At the the study of a defect (r²SCAN, against HSE06's band edges, with one trapped carrier's self-interaction removed) level, Mg on In's site in In3AlS6 (space group I41/amd) shows a defect's formation energy in mid-gap, under the growth that favours it of 0.53 eV. At the r²SCAN level, beryllium silicate (Be2SiO4) (space group P-1, No. 2) shows a net moment of 0.00 μB per atom. At the r²SCAN level, bismuth vanadate (BiVO4) (space group P-4, No. 81) shows an energy of formation of -2.09 eV per atom. According to r²SCAN+U, Cu2Ti3O8 (space group C2/m, No. 12) has a bulk modulus of 143 GPa. At the r²SCAN level, CoAlO3 (space group P63/mmc) (no spin) shows a density of 5.01 g/cm³ and a cohesive energy of 5.61 eV/atom. At the r²SCAN level, Cu2Ti3O7 (space group P-1) shows an energy of formation of -2.59 eV per atom. According to r²SCAN, magnesium tantalate (MgTa2O6) (space group P321, No. 150) has a volume of 11.5 Å³ per atom. When MgTa2O6 (P42/mnm) is measured, the volume is 11.38 Å³/atom (diffraction). At the r²SCAN level, Th2Pt2In (space group P4/mbm, No. 127) shows a calculated band gap of 0.00 eV. According to r²SCAN+rVV10, SnGe8 (space group P-3, No. 147) has a volume of 23.8 Å³ per atom. According to r²SCAN+U, Ba2ZnNiO5 (space group P-62m, No. 189) (remark: the crystal is unstable) has an energy to give off O2 of 0.95 eV per molecule. At the r²SCAN level, V5ReSi2 (space group P4_2/nnm, No. 134) shows an energy of formation of -0.59 eV per atom. According to r²SCAN, a neutral vacancy on the Ga sublattice in Gd16Ga8O35 (space group P1, No. 1) (Ga-rich chemical potentials) has a defect formation energy of 3.22 eV. At the r²SCAN level, the NiCuZn2(111) surface (space group P4/mmm, No. 123) (remark: on (111), next to Cu and Ni) shows an energy of H2's fragments side by side in r2SCAN of -0.76 eV. According to r²SCAN+rVV10, Cs2GaAlTe4 (space group C2) has a net moment of 0.00 μB per atom. According to r²SCAN, Cs8(N3)7(OH) (space group Pmm2) has a net moment of 0.00 μB per atom. At the r²SCAN level, the trirutile Ta2VO6(110) surface shows a work function of 4.24 eV. According to HSE, Cs2Sr3Ti4O11F2 (space group I4/mmm) has a calculated least direct gap of 3.62 eV. At the r²SCAN level, NiZr8As4Te8 (space group R3m, No. 160) shows a calculated band gap of 0.00 eV. According to r²SCAN+rVV10, HfTi2Fe6Si3 (space group Immm, No. 71) has a shear modulus of 162 GPa and a Young's modulus of 399 GPa. At the r²SCAN+rVV10 level, Hg2Al4SnSiAs8 (space group C2, No. 5) shows a volume of 24.1 Å³ per atom. At the r²SCAN level, the TiV4MoO9(01-12) surface (space group P321, No. 150) (remark: on the second side of (01−12), nearest to Mo and O) shows a barrier to splitting adsorbed H2 in r2SCAN of 0.38 eV and a transition-state energy for splitting H2 in r2SCAN of -0.04 eV. According to r²SCAN, the Zr5Te4(210) surface (space group I4/m, No. 87) has a work function of 3.51 eV. According to r²SCAN+rVV10, the BiSb3O4(AsO4)4(100) surface (space group P1, No. 1) (atoms: as cut) has a semilocal ionisation energy of 7.71 eV and a semilocal electron affinity of 5.54 eV. At the r²SCAN+U+rVV10 level, FeAs2O4 (space group P4_2/mbc, No. 135) shows a density of 4.46 g/cm³ and an energy above competing phases of 2 meV/atom.